First-principles data

When a substitutional As impurity at the Te site in Li8N2Te [I4_1md, No. 109] (on 1 of 4 sublattice sites) is calculated with GGA-PBEsol, the substitution energy is 1.74 eV. We ran LDA+U on Mn2NiO8 [P-3, No. 147] and found that its computed band gap is 1.39 eV. When Ag6BiAsO8 [R3, No. 146] is calculated with r²SCAN (remark: doubtful: the cell and its end members may not have kept one structure), the energy of mixing from Ag3AsO4 and Ag3BiO4 in the R3c structure is 47.90 meV/atom. When the (001) surface of RhNbO4 [P2/c] (12.8 Å film) is calculated with HSE, the surface energy is 1.50 J/m². When Pt6Al5In3Si [R3, No. 146] is calculated with GGA-PBEsol, the volume is 17.0 Å³ per atom. When the (11-20) surface of MgCuS2 [P3m1] (5.7 Å film) is calculated with PET-MAD-S 1.6 (machine-learned potential), the surface energy is 0.57 J/m². When the SrCaPtAu (110) surface [F-43m, No. 216] (film 10.2 angstroms in thickness) is calculated with r²SCAN, the surface energy is 0.63 J/m². When a thin (100)-oriented layer of Au2Ag12In5 (thickness: approx. 13 Å, indexing: ordered cell, substitution: Sn for outermost In) is calculated with HSE, the computed band gap is 0.00 eV. When Mg3V2O8 [Cmce] is calculated with LDA (remark: doubtful: it includes the strain energy of another functional's geometry), the formation energy is -2.79 eV per atom. When the Y3PSb2 (100) surface [I4/mmm, No. 139] (film 8.4 angstroms in thickness) is calculated with HSE, the work function is 3.77 eV. When the CaZn4Al2 (101) surface [I4/mmm, No. 139] (film 4.1 angstroms in thickness) is calculated with r²SCAN, the mean distance to the nearest neighbour is 2.648 Å, the distance between the film's outermost nuclei is 2.479 Å and the shortest distance between two atoms is 2.513 Å. When the neutral Cu vacancy in ZrRhCuSi2 [I-4m2, No. 119] (25-atom host supercell, chemical potentials taken from the elemental phases) is calculated with optB86b-vdW (remark: doubtful: it includes the strain energy of another functional's geometry), the formation energy is 0.68 eV. When the (11-20) surface of BaSrPtGe [R3m] (6.6 Å film) is calculated with HSE12s (remark: doubtful: it includes the strain energy of another functional's geometry), the surface energy is 0.60 J/m². When a substitutional Zn impurity at the Tl site in CsTlTe [P3m1, No. 156] (on 1 of 9 sublattice sites) is calculated with r²SCAN, the lattice constant a is 4.925 Å, the lattice constant c is 6.483 Å, the mean distance from the doped site to its 3 nearest neighbours is 2.667 Å and the change in volume per atom is -2.136 %. When a substitutional Ga impurity at the Ge site in Mg2GeO4 [Fd-3m, No. 227] (on 1 of 8 sublattice sites) is calculated with MS-B86bl (remark: doubtful: it includes the strain energy of another functional's geometry), the substitution energy is 2.17 eV. When the V2Pt (001) surface [I4/mmm, No. 139] (film 11.8 angstroms in thickness) is calculated with GGA-PBEsol, the density of states within about 0.2 eV of the Fermi level is 1.434 states/eV per atom. When a substitutional Cr impurity at the Co site in CoSn2 [I4/mcm, No. 140] (on 1 of 8 sublattice sites) is calculated with PBEsol+DMFT, the largest lasting moment of a d shell in the paramagnet is 3.099 μB and the largest instantaneous moment of a d shell is 3.439 μB. We ran GGA-PBEsol on the (100) surface of FePtNi2 [I4/mmm] (7.3 Å film) and found that its magnetic moment is 1.20 μB per atom. Measurements on bulk Ba2Cu2Cd2S5 (C2/m) find a band gap of 2.21 eV (UV-vis diffuse reflectance). When the Ba2Cu2Cd2S5 (100) surface [C2/m, No. 12] (film 19.9 angstroms in thickness) is calculated with r2SCAN+SOC, the computed band gap is 1.40 eV. We ran HSE on a substitutional Tl impurity at the Al site in Pt4Pd3Al [C2/m, No. 12] (on 1 of 4 sublattice sites) and found that its density of states within about 0.4 eV of the Fermi level is 0.749 states/eV per atom. When a substitutional I impurity at the Te site in BeZn3Te4 [P-43m, No. 215] (on 1 of 16 sublattice sites) is calculated with r²SCAN, the substitution energy is 1.86 eV. We ran r²SCAN on a substitutional Nb impurity at the Si site (6-fold site) in gamma-Si3N4 [Fd-3m, No. 227] (4.17% Nb doping) and found that its lattice constant a is 7.788 Å, its mean distance from the doped site to its 6 nearest neighbours is 2.061 Å and its change in volume per atom is 2.261 %. We ran HSE on the (101) surface of Hf5Fe4Pd [P4/mmm] (6.0 Å film) and found that its work function is 3.83 eV. When the Ti2Al (001) surface [Pnma, No. 62] (film 12.6 angstroms in thickness) is calculated with HSEsol, the computed band gap is 0.00 eV. In experiments on Fe3Ga (Fm-3m), the ordered moment is 2.5 μB (for Fe). We ran HLE17 on L12 Fe3Ga [Pm-3m, No. 221] and found that its density of states within about 0.4 eV of the Fermi level is 0.584 states/eV per atom, its spin polarisation near the Fermi level is -49.98 % and its largest spin moment on one atom is 2.577 μB. We ran sX-LDA on the LiMgN (110) surface [F-43m, No. 216] (film 8.8 angstroms in thickness) and found that its electron affinity is 2.83 eV. When a sheet of In3GaTe2Se2 [Pm] (1 layer) is calculated with LDA, the computed band gap is 1.06 eV. We ran HISS on the (101) surface of Ti4CoGe3 [I4/mcm] (4.4 Å film) and found that its work function is 4.23 eV. We ran HSE on ScCoPt2 [P4/mmm] and found that its magnetic moment is 0.50 μB per atom. In the lab, CaH2O2 (P-3m1) shows a = 3.592, c = 4.906 Å (Cd(OH)2 type, 293 K, neutron diffraction). When CaH2O2 [P-3m1] is calculated with r2SCAN+D3(BJ), the lattice constant a is 3.567 Å and the lattice constant c is 4.766 Å. We ran GGA-PBEsol on a substitutional P impurity at the Te site (site 2 of 2) in RbTe [P-62m, No. 189] (on 1 of 18 sublattice sites) (remark: doubtful: the moment doesn't fit the electron count, so bands are partly filled on this k-mesh) and found that its net spin moment of the cell is 1.993 μB and its largest spin moment on one atom is 0.625 μB. When a substitutional Fe impurity at the Ga site in alpha-Ga2O3 (on 1 of 16 sublattice sites) is calculated with r²SCAN, the lattice constant a is 4.990 Å, the lattice constant c is 13.46 Å, the mean distance from the doped site to its 6 nearest neighbours is 2.030 Å and the change in volume per atom is 0.382 %.